Q: What does DFT (PBEsol) give for rhombohedral Al$_4$C$_3$ (remark: without LO-TO splitting)?
A: The top optical phonon is 857 cm-1.
In experiments on Al4C3 (R-3m), the highest zone-centre phonon is 864 cm⁻¹ (the highest of six Raman-active modes, at room temperature, by Raman spectroscopy, on a powder).

Task: estimate the AM05 result for rocksalt AgBr (remark: without LO-TO splitting).
Answer: top optical phonon 83 cm-1
In the lab, AgBr (Fm-3m) shows a highest zone-centre phonon of 85 cm⁻¹ (25 K, far-infrared reflection).

Q: What does DFT (PBE) give for PbSb (Fm-3m) (on the lattice of PbBi) (remark: without LO-TO splitting)?
A: The top optical phonon is 51 cm-1.

Q: What does PET-OMat-S (machine-learned potential) give for a two-dimensional crystal of GaN (remark: without LO-TO splitting)?
A: The top optical phonon is 691 cm-1.

Q: What does MACE-MPA-0 (machine-learned potential) give for SnSiO4 (Cmmm) (+2.4% biaxial strain in the (010) plane, other dimensions held) (remark: without LO-TO splitting)?
A: The top optical phonon is 781 cm-1.

Task: estimate the optB88-vdW result for 1T-NbTe$_2$ (P$\bar{3}$m1) (+2.25% shear strain between [1-100] and [0001]) (remark: without LO-TO splitting).
Answer: top optical phonon 245 cm-1
When unstrained NbTe2 (monoclinic distorted 1T, C2/m) is measured, the highest zone-centre phonon is 254.1 cm⁻¹ (Raman spectroscopy).

Task: estimate the DFT (PBEsol) result for In3P2Sb (I-4m2) (at 3 GPa) (remark: without LO-TO splitting).
Answer: top optical phonon 318 cm-1
As measured, In3P2Sb (alloy, F-43m) has a highest zone-centre phonon of 295 cm⁻¹ (film, room-temperature Raman scattering).

Q: What does SevenNet-0 (machine-learned potential) give for a two-dimensional crystal of NbSe$_2$ (-2.4% biaxial strain in its plane) (remark: without LO-TO splitting)?
A: The top optical phonon is 278 cm-1.